DFT results

| crystal | space group | system | method | result | experimental value |
|---|---|---|---|---|---|
| Ti$_5$O | C2/c, #15 | (310) facet | r²SCAN | work function 3.34 eV | - |
| Sr$_4$In | P2$_1$/c, #14 | - | r²SCAN | bulk modulus 15 GPa | - |
| lanthanum orthotantalate | P2/c, #13 | - | HSE | energy of formation -3.36 eV/atom | - |
| Pb$_2$Zr$_2$O$_7$ | Fd-3m, #227 | - | r²SCAN | density 7.63 g/cm³; energy above competing phases 183 meV/atom; cohesive energy 5.69 eV/atom; states at Fermi level 0.22 per eV per atom | - |
| B2 RuGa | - | - | r²SCAN | shear modulus 104 GPa; Young's modulus 270 GPa | - |
| ScPt$_5$Pb$_2$ | I4/mmm, #139 | - | r²SCAN | volume 20.6 Å³/atom | - |
| PdAlO$_2$ | R-3m, #166 | (01-12) facet | r²SCAN | surface energy 1.31 J/m2 | - |
| thallium metaniobate | P4mm, #99 | (110) facet | r²SCAN | surface energy 0.54 J/m2 | - |
| IrB6O12 | R-3 | (0001) surface | r2SCAN+rVV10 | semilocal ionisation energy 7.39 eV; semilocal electron affinity 6.39 eV | - |
| Sc$_2$Nb$_2$C$_3$ | R-3m, #166 | - | r²SCAN | shear modulus 97 GPa; Young's modulus 242 GPa | - |
| Mg2CdZn2S5 | P21 | - | HSE06 with spin-orbit coupling where it matters, averaged at 300 K, over all directions | mean hole mass in HSE06 1.59 mₑ | - |
| ZnBe$_3$Te$_4$ | I-42m, #121 | - | r²SCAN | energy of formation -0.48 eV/atom | - |
| KVO2 | C2/m | - | r2SCAN+U | bulk modulus 119 GPa | - |
| HfTe$_4$ | P2$_1$/m, #11 | - | r2SCAN+D4 | density 6.77 g/cm³; energy above competing phases 28 meV/atom | - |
| ordered Mg$_{0.2}$Hg$_{0.8}$S | I-4m2, #119 | (118) facet | r2SCAN+rVV10 | surface energy 0.48 J/m2 | - |
| LiZn$_2$BO$_4$ | I-42m, #121 | - | HSE | computed band gap 4.81 eV | - |
| MgScO(BO3) | Pnma | - | r²SCAN | strongest infrared line 1167 cm⁻¹; strength of the strongest infrared line 1313 km/mol per formula unit; strength per volume of all the infrared lines 88.27 km/mol per Å³; share of the strongest infrared line in the strength of all 21 %; highest vibration at Γ, without the longitudinal shift 1407 cm⁻¹ | - |
| Bi2Cu4O5 | C2 | - | HSE | computed least direct gap 1.67 eV | - |
| ThTe | Pm-3m | - | r2SCAN+rVV10 | surface energy of the lowest termination of the easiest face 0.87 J/m²; work function of the lowest termination of the easiest face 3.98 eV | - |
| LiCaAs | P4/nmm | - | r2SCAN+rVV10 | shear modulus 38 GPa; Young's modulus 91 GPa | - |
| HgZn2Te3 | Cc | - | an optimally tuned hybrid with spin-orbit coupling | computed band gap 1.35 eV | - |
| BeAl$_2$SnN$_4$ | Pmn2$_1$, #31 | - | r²SCAN | energy of formation -1.03 eV/atom | - |
| TiTaBi | P4/nmm, #129 | - | r²SCAN | volume 22.5 Å³/atom | - |
| Ti$_4$GaAs | P-6m2, #187 | - | r²SCAN | largest atomic moment 0.48 μB; magnetisation 0.00 T; size of the spin polarisation at Fermi level 0.00 %; lead of parallel spins over the best other order -11 meV per magnetic atom | - |
| cobalt pentlandite (Co$_9$S$_8$) | - | - | r2SCAN+rVV10 | volume 13.3 Å³/atom | volume = 14.39 Å³/atom (diffraction) |
| HfTa$_2$N | P4/nmm, #129 | - | HSE | computed band gap 0.00 eV | - |
| SeS$_3$ | P2$_1$, #4 | - | r2SCAN+rVV10 | energy of formation 0.05 eV/atom | - |
| Li$_3$CuO$_2$ | P4$_2$/mcm, #132 | - | r²SCAN | bulk modulus 91 GPa | - |
| NiIn8Se7 | R3m | - | r2SCAN+rVV10 | computed band gap 0.08 eV | - |
| Ta$_3$Be$_2$Si | Fd-3m, #227 | (210) facet | r²SCAN | surface energy 2.65 J/m2 | - |
| trithorium tetraphosphide | I-43d, #220 | - | r²SCAN | volume 23.3 Å³/atom | volume = 22.72 Å³/atom (diffraction) |
| Zr4O3 | R-3m | - | GGA-PBEsol | energy of formation -2.17 eV/atom | - |